First-principles data

crystal & symmetry & system & experiment & functional & remark & result \\
\hline
WS2 & - & Br substituting for S in a sheet, 1 in 24 & - & r2SCAN & doubtful & substitution energy 2.12 eV \\
EuCd2As2 & P-3m1 & (0001) surface, 21.3 Å film & - & r2SCAN & - & net magnetic moment 1.40 μB/atom \\
cubic ScAg₂Al & Fm-3m, cubic & neutral Al vacancy (VAl), supercell size: 32 atoms & - & PBE & - & density of states within about 0.4 eV of the Fermi level 0.436 states/eV per atom \\
cubic LiAlC & F-43m, cubic & - & - & PBEsol & doubtful & mean electronic relative permittivity 7.330; long-wavelength refractive index (mean over directions) 2.708 \\
alpha-copper indium diselenide & - & - & volume = 24.24 Å³/atom (diffraction) & MACE-MPA-0 (machine-learned potential) & - & volume 25.4 Å³/atom \\
orthorhombic TiPtSi₂ & Pmn2₁, orthorhombic & - & - & PBEsol & doubtful: it includes the strain energy of another functional's geometry & formation energy -0.64 eV/atom \\
orthorhombic MgSn₃O₄ & Pmm2, orthorhombic & - & - & r2SCAN+D3(BJ) & - & hole mass (harmonic mean over directions) 0.588 m_e \\
theta-Al2Cu & I4/mcm & - & volume = 14.96 Å³/atom (diffraction) & r2SCAN & - & volume 14.4 Å³/atom \\
AlN & - & (110) film, about 11 Å thick, with B for the outermost Al & - & HSE06@PBE & - & computed band gap 2.55 eV \\
orthorhombic CoNi₂Si₆ & Immm, orthorhombic & Ge-for-Si substitution (GeSi) (next to 2 Co and 2 Ni), with 4.17% germanium & - & PBE & - & lattice constant a 3.826 Å; lattice constant b 5.405 Å; lattice constant c 11.50 Å; mean distance from the doped site to its 4 nearest neighbours 2.389 Å; change in volume per atom 0.962 % \\
HfSeTe & - & sheet & - & rSCAN & - & electron affinity 4.80 eV \\
chalcopyrite silver thiogallate (110) surface & I-42d, tetragonal & d_slab = 10.0 Å & - & PBEsol & - & ionization energy 5.96 eV \\
beta-tin-type indium antimonide (100) surface & - & d_slab = 14.5 Å & - & LDA & - & density of states within about 0.2 eV of the Fermi level 0.467 states/eV per atom \\
TaWMo2 & Fm-3m & (110) surface, 4.5 Å film & - & PW91 & doubtful: it includes the strain energy of another functional's geometry & surface energy 2.86 J/m2 \\
orthorhombic Al₃As₂Sb (100) surface & Imm2, orthorhombic & d_slab = 10.3 Å & - & TPSS & doubtful: it includes the strain energy of another functional's geometry & surface energy 0.64 J/m2 \\
monoclinic cobalt(II) chloride & C2/m, monoclinic & Cu-for-Co substitution (CuCo), substituted fraction x = 1/12 & - & HSE06 & doubtful & net spin moment of the cell 4 μB; largest spin moment on one atom 2.690 μB \\
CuPt-ordered In₀.₅Ga₀.₅Sb & - & - & - & LDA & - & density of states within about 0.4 eV of the Fermi level 0.054 states/eV per atom \\
hexagonal Ru₂B₃ & P6₃/mmc, hexagonal & - & volume = 9.36 Å³/atom (diffraction) & PBEsol & - & volume 9.2 Å³/atom \\
tetragonal IrPdGe & P4/nmm, tetragonal & Au-for-Pd substitution (AuPd), substituted fraction x = 1/8 & - & PBE & - & lattice constant a 3.932 Å; lattice constant c 6.289 Å; mean distance from the doped site to its nearest neighbour 2.424 Å; change in volume per atom 1.150 % \\
cubic ordered Hf₀.₂₅Ti₀.₇₅N & Pm-3m, cubic & - & - & PBEsol & - & formation energy -1.88 eV/atom \\
monoclinic Cd₂P₃Cl (001) surface & C2/c, monoclinic & d_slab = 3.8 Å & - & PBEsol & - & ionization energy 5.00 eV \\
ZrTi3O8 & I-42m & - & - & SevenNet-0 (machine-learned potential) & - & volume 10.6 Å³/atom \\
anticotunnite sodium sulphide (001) surface & - & d_slab = 4.2 Å & - & HSE06@PBE & - & computed band gap 2.48 eV \\
2H-vanadium disulfide & - & - & - & LDA & - & density of states within about 0.2 eV of the Fermi level 0.712 states/eV per atom; spin polarisation near the Fermi level -22.84 %; largest spin moment on one atom 0.655 μB \\
tetragonal Mn₂Al₅ & P4/mbm, tetragonal & - & - & MS2 & - & density of states within about 0.4 eV of the Fermi level 0.383 states/eV per atom; spin polarisation near the Fermi level -16.94 %; largest spin moment on one atom 2.301 μB \\
Y2Al3As2 & C2/m & (001) surface, 14.0 Å film & - & PET-MAD-S 1.6 (machine-learned potential) & - & surface energy 0.74 J/m2 \\
monoclinic TaNb₂N₃ & Cm, monoclinic & S-for-N substitution (SN) (next to 3 Nb and 3 Ta), substituted fraction x = 1/18 & - & PBEsol & - & density of states within about 0.4 eV of the Fermi level 0.093 states/eV per atom \\
CsOs2O6 & I41/amd & N substituting for O, 1 in 24 & - & MACE-MPA-0 (machine-learned potential) & - & substitution energy 2.06 eV \\
Sb2FeGaO6 & R3 & Ge substituting for Sb (site 2 of 2), 1 in 6 & - & PBE & - & lattice constant a 5.605 Å; lattice constant c 14.39 Å; mean distance from the doped site to its 3 nearest neighbours 1.900 Å; change in volume per atom -2.483 % \\
monoclinic Zn₂Al₅ & C2/m, monoclinic & neutral Zn on the Al site (ZnAl) (next to 10 Al and 2 Zn), supercell size: 35 atoms & - & PBE & - & mean outward shift of the defect site's first shell of neighbours -0.002 Å; largest shift of a host atom 0.016 Å \\
cubic V₄GaS₈ (001) surface & F-43m, cubic & d_slab = 4.8 Å & - & PBEsol & - & surface energy 0.43 J/m2 \\
monoclinic Mg₂SiGeO₆ & Cm, monoclinic & neutral F interstitial (Fᵢ), supercell size: 30 atoms & - & PBEsol & - & largest shift of a host atom 1.179 Å \\